Computed values

InAlNbTe5 [P21, No. 4] by r²SCAN+rVV10 => density 5.47 g/cm³, energy relative to competing phases 22 meV atom⁻¹, cohesive energy 3.69 eV atom⁻¹
AgCuPO4 [P-1, No. 2] by r²SCAN+rVV10 => total magnetic moment per atom 0.00 μB/atom
GeSbBr8 [P-1, No. 2] by r²SCAN+rVV10 => formation energy from the elements -0.59 eV atom⁻¹
cubic yttrium oxide [Ia-3, No. 206] by r²SCANh => theoretical electronic band gap 5.48 eV [experimental value: band gap = 5.6 eV (approximate)]
Be4P2S [P42/nmc, No. 137] by diffusion Monte Carlo on cohesion (with LDA's fixed nodes) => DMC atomization energy per atom 3.88 eV atom⁻¹
ZrTiVMn3 (01-13) surface [P-3m1, No. 164] by DFT-r2SCAN => γ_surf 2.12 J m-2
FeZn [P4/mmm, No. 123] by DFT-r2SCAN => magnetization μ_0M (r2SCAN) 1.18 T
La2Tc3O9 [C2/c] by DFT-HSE06 => max. atomic moment 1.53 μB, magnetisation μ0M 0.00 T, FM stabilisation energy against the most favourable competing order -244 meV per magnetic atom
Ni3SiH [Pm-3m, No. 221] by DFT-r2SCAN => modulus of elasticity in shear 82 GPa, E 219 GPa
In2NbO5 [P21/c] by DFT-r2SCAN => average volume per atom 14.0 Å³ per atom
ordered CoAs0.5P0.5 [P21/m, No. 11] by DFT-r2SCAN => average volume per atom 12.3 Å³ per atom
niobium triselenide (100) surface [P21/m, No. 11] by r²SCAN+rVV10 => γ_surf 0.33 J m-2
NiIrSbO6 [P42nm, No. 102] by r²SCAN+U => max. atomic moment 1.67 μB, magnetisation μ0M 0.00 T, FM stabilisation energy against the most favourable competing order -55 meV per magnetic atom
Mn3SiBi2 [P-6m2] by r²SCAN+rVV10 => total magnetic moment per atom 0.00 μB/atom
α-PbO2-type germanium dioxide [Pbcn, No. 60] by AFQMC on the volume (with the RPA's size correction and r²SCAN's curve) => V0 (AFQMC) 9.14 Å³ per atom, bulk modulus from auxiliary-field quantum Monte Carlo 251 GPa [experimental value: bulk modulus = 256 GPa (powder, diamond-anvil X-ray diffraction); GeO2 (P42/mnm): volume = 9.21 Å³/atom (diffraction)]
B2 VRu [Pm-3m], no spin by DFT-r2SCAN => modulus of elasticity in shear 86.2 GPa, E 234 GPa
NaZnP (0001) surface [P63/mmc, No. 194] by DFT-r2SCAN => γ_surf 0.50 J m-2
garnet-type Ca3Ge3V2O12 by DFT-r2SCAN => theoretical electronic band gap 0.88 eV
LaTiVO6 [Cm, No. 8] by DFT-r2SCAN => total magnetic moment per atom 0.00 μB/atom
Sr2NbMoO6 [I4/m, No. 87] by DFT-HSE06 => theoretical electronic band gap 1.74 eV
Zr2Nb5WFe11 [P-6m2, No. 187], double counting: fixed, bands: pbesol, kelvin: 600 by PBEsol+DMFT at 600 K with a fixed double counting, paramagnetic => energy gap from paramagnetic DMFT 0.0 eV, mass renormalisation factor within DMFT 2.08, DMFT electronic specific heat coefficient per formula unit 199.6 mJ/(mol K²), largest long-lived local moment along one axis in paramagnetic DMFT 1.02 μB, maximum instantaneous local moment along a single axis (DMFT) 2.06 μB
La11V12O36 [P1, No. 1] by r²SCAN+U => theoretical electronic band gap 0.46 eV
ordered Rb0.5Li0.5Cl [Cmcm, No. 63] by PBE0 => formation energy from the elements -2.03 eV atom⁻¹
silver selenide [Cmcm, No. 63], without spin polarization by DFT-r2SCAN => theoretical minimum direct energy gap 0.91 eV [experimental value: Ag2Se (P212121): band gap = 0.08 eV (293 K)]